Calculated properties

compound	space group	case	method	average volume per atom [Å³ per atom]	measured
YAgSe2	P3m1	-	PET-MAD-S 1.6+D3(BJ) (machine-learned potential)	26	-
ordered W0.5Mo0.5Se2	Cm, no. 8	-	HSE06+D3(BJ)	19	-
AsLiSn	R-3m, no. 166	-2% isotropic strain within the (10-10) plane	LDA	21	-
Cs2PbCl2Br2	I4/mmm	-	SevenNet-0 (machine-learned potential)	43	-
B1 zinc telluride	-	-	r²SCAN	24	ZnTe (F-43m): volume 28.22 Å³/atom (diffraction)
HfZr2TiN4	Pmm2	-	MS2	11	-
Tl3In2Cl2Br3	Cm	+1.2% biaxial strain in the (001) plane	CHGNet 0.3.0 (machine-learned potential)	36	-
Ba2CoLi2O2Se2	I4/mmm, no. 139	-	GGA-PBEsol	18	-